Computed values

## Na₂(N₃)(OCN) (space group R3m, #160)
r2SCAN meta-GGA results
density: 1.91 g/cm³
energy above competing phases: 134 meV/atom
cohesive energy: 4.55 eV/atom

## RbCrCl₃ (space group C2/c, #15), temperature: 800
PET-OMat, by classical dynamics at 300 K results
linear thermal expansion at 300 K in dynamics under a universal potential: 48.1 10⁻⁶/K

## Cs₃Au₂N₃ (space group C2/m, #12)
an optimally tuned hybrid (PBE-based, with a spin-orbit correction) results
calculated excess of the least direct gap over the band gap, by the optimally tuned hybrid: 0.36 eV

## LiSbS2 (space group Pnma)
DFT (PBE) results
volume: 22.8 Å³ per atom

## WSeS (space group R3m, #160)
r2SCAN+D4 results
energy of formation: -0.76 eV per atom

## CaNiGeH (space group P4/nmm, #129), double counting: fixed, kelvin: 600
PBEsol+DMFT at 600 K with a fixed double counting results
magnetic ions' share of the states at the poorer edge of the gap by DMFT, taken as 0 if there is no gap or a wide band sets it: 0.0 %

## hexagonal La₂O₃
PBE0 results
band gap by PBE0: 6.03 eV
measured: band gap 6.0 eV

## Ba5PtAs3 (space group P63/mcm)
r2SCAN meta-GGA results
energy of formation: -1.14 eV per atom

## RbCdAs (space group P4/nmm, #129)
DFT (PBE) results
net moment: 0.00 μB per atom

## CeFe₅Rh₁₀ (space group I4/mmm, #139)
r2SCAN meta-GGA results
density: 10.65 g/cm³
cohesive energy: 5.32 eV/atom
states at Fermi level: 0.743 per eV per atom

## TlCuTiTe₃ (space group P2₁/m, #11)
r2SCAN+rVV10 results
density: 7.16 g/cm³
energy above competing phases: -12 meV/atom
cohesive energy: 3.70 eV/atom

## VFeCoGe (space group F4̄3m, #216)
r2SCAN meta-GGA results
largest atomic moment: 1.21 μB
magnetisation: 0.50 T
size of the spin polarisation at Fermi level: 90 %
lead of parallel spins over the best other order: 15 meV per magnetic atom
measured: VFeCoGe (alloy, Im-3m): saturation moment per atom 0.4481 μB (100 K, magnetization isotherm to 3 T)

## Ca₃La₂Sb₄ (space group P3̄m1, #164)
the learned potential PET-MAD, at its own relaxed structure and not DFT's results
volume in a learned potential, at its own relaxed structure: 37.32 Å³ per atom
formation energy in a learned potential, at its own relaxed structures: -1.183 eV per atom
energy above rivals in a learned potential, at its own relaxed structures: 171 meV per atom

## Ca2CdAs2 (space group Cmc21)
r2SCAN+rVV10 results
volume: 25.1 Å³ per atom
measured: volume 25.44 Å³/atom (296 K, diffraction)

## Hf₃Te₂S₄ (space group P3̄m1, #164)
rev-vdW-DF2 results
density: 6.96 g/cm³
states at Fermi level: 0.24 per eV per atom

## Eu2TiO4 (space group I4/mmm)
r2SCAN meta-GGA results
density: 7.43 g/cm³
energy above competing phases: -8 meV/atom
cohesive energy: 6.28 eV/atom
states at Fermi level: 0.37 per eV per atom

## K2Be2GeSe (space group Imm2)
r2SCAN+rVV10 results
volume: 23.1 Å³ per atom

## ReAlGe (space group P4/nmm, #129)
r2SCAN meta-GGA results
calculated band gap: 0.06 eV

## BaRhSi (space group P4/nmm, #129)
r2SCAN meta-GGA results
density: 5.26 g/cm³
energy above competing phases: -55 meV/atom
cohesive energy: 4.89 eV/atom
states at Fermi level: 0.45 per eV per atom

## Pt5CuGa2 (space group I4/mmm), no spin
r2SCAN meta-GGA results
calculated band gap: 0.00 eV

## UW₂C₂ (space group P3̄m1, #164)
r2SCAN meta-GGA results
energy of formation: -0.20 eV per atom

## BaBiO₂Cl (space group Cmcm, #63)
HSE06 hybrid DFT results
calculated least direct gap: 4.36 eV
density: 6.18 g/cm³
energy above competing phases: -52 meV/atom
measured: band gap 3.71 eV (powder, UV-vis diffuse reflectance)

## Li₂Rh₃ (space group Pnma, #62)
r2SCAN+rVV10 results
energy of formation: 0.03 eV per atom

## Sc₃Co₂Al₄ (space group P6̄, #174)
r2SCAN meta-GGA results
density: 4.05 g/cm³
energy above competing phases: 34 meV/atom
cohesive energy: 4.48 eV/atom
states at Fermi level: 0.39 per eV per atom